Computed values

NbW2TiSe8 (Pmm2)
functional: r2SCAN+rVV10
cell volume per atom: 21.5 Å^3/atom

YScInN3 (P-3m1), +2% biaxial strain in the (0001) plane
functional: PBE
lattice parameter along the a axis: 3.410 Å
lattice parameter c: 16.08 Å
mass per unit volume: 5.962 g/cm3
avg. NN distance r_NN: 2.365 Å
d_min(N–first shell): 2.308 Å
longest N bond length in the first coordination shell: 2.432 Å

orthorhombic tridymite (SiO2) (C2221), +1% biaxial strain in the (001) plane
functional: r²SCAN
cell volume per atom: 15.1 Å^3/atom
observed: unstrained SiO2 (C2221): volume 15.08 Å³/atom (diffraction)

In2GaAlO6 (Cm), -1.2% biaxial strain in the (100) plane
functional: HSE06@PBE
calculated E_gap: 3.40 eV

ScTaO4 (P21), +4.5% biaxial strain in the (100) plane
functional: HSE06
calculated E_gap: 4.41 eV

SbOF (P21/c)
functional: PBE+D3(BJ)
remark: doubtful
unit cell dimension b: 6.378 Å
lattice parameter c: 5.326 Å

Sn2Ge2SSe7 (Cm)
functional: PET-MAD-S 1.6+D3(BJ) (machine-learned potential)
enthalpy of formation: -0.30 eV/atom

InS (C2/m)
functional: PET-MAD-S 1.6+D3(BJ) (machine-learned potential)
K_0: 36 GPa

BaSrCoF6 (Aea2)
functional: r²SCAN
maximum atom-resolved spin moment: 2.750 Bohr magnetons

CdHgSe2 (P-4m2)
functional: LDA
lattice parameter along the a axis: 4.278 Å
lattice parameter c: 6.030 Å
mass per unit volume: 7.086 g/cm3
avg. NN distance r_NN: 2.612 Å
d_min(Cd–first shell): 2.606 Å
longest Cd bond length in the first coordination shell: 2.606 Å

Ge2Sn (P3m1), -0.75% biaxial strain in the (0001) plane
functional: LDA
calculated E_gap: 0.00 eV

HfSSe (Cm)
functional: PBEsol
cell volume per atom: 23.3 Å^3/atom

zinc-blende SnGe
functional: CHGNet 0.3.0 (machine-learned potential)
cell volume per atom: 30.4 Å^3/atom

rock-salt LaS
functional: r2SCAN+rVV10
enthalpy of formation: -2.52 eV/atom
observed: formation enthalpy -456 kJ/mol, or -2.363 eV/atom (298 K)

Ag3Ni2In (P-6m2), -1% biaxial strain in the (0001) plane
functional: PBEsol
cell volume per atom: 15.1 Å^3/atom

Ca3Ag3SbPAs (P-6)
functional: SevenNet-0 (machine-learned potential)
cell volume per atom: 22.4 Å^3/atom

Al5P2As3 (R3m)
functional: rev-vdW-DF2
c13: 35.85 GPa
c33: 148.5 GPa
c44: 38.16 GPa

Ba4MnNbO8 (Cmmm)
functional: r²SCAN
maximum atom-resolved spin moment: 3.750 Bohr magnetons

TeSe (P3221), +1.6% biaxial strain in the (0001) plane
functional: PET-OMat-S+D3(BJ) (machine-learned potential)
ΔE vs. the undeformed cell: 1.379 meV/atom
average in-plane stress (tensile positive): 0.504 GPa

InGa3Sb4 (R3m), on the lattice of InAl3Sb4
functional: PET-OMAD-S (machine-learned potential)
remark: without LO-TO splitting
top zone-centre optical mode: 207 cm-1

hexagonal diamond Si (P63/mmc), +2.4% uniaxial strain along [0001]
functional: LDA
cell volume per atom: 20.1 Å^3/atom
observed: unstrained Si (Fd-3m): volume 20.02 Å³/atom (diffraction)

Mn3TeO6 (R-3), -1% biaxial strain in the (0001) plane
functional: PBE
remark: not the ground state
lattice parameter along the a axis: 8.849 Å
lattice parameter c: 10.96 Å
mass per unit volume: 5.204 g/cm3
avg. NN distance r_NN: 2.009 Å
d_min(O–first shell): 1.966 Å
longest O bond length in the first coordination shell: 2.245 Å
observed: unstrained Mn3TeO6 (Mg3TeO6 type, R-3): density 5.19 g/cm³ (pycnometry); unstrained Mn3TeO6 (rhombohedral, R-3): a = 8.867, c = 10.673 Å (ceramic, hexagonal setting, diffraction)

ScIn2AlO6 (R3)
functional: WC
cell volume per atom: 11.5 Å^3/atom

Pt2Ru2GeSi3 (Pm), on the lattice of Pt2Ni2GeSi3
functional: WC
electronic density of states near the Fermi level (within about 0.2 eV): 0.578 states/eV per atom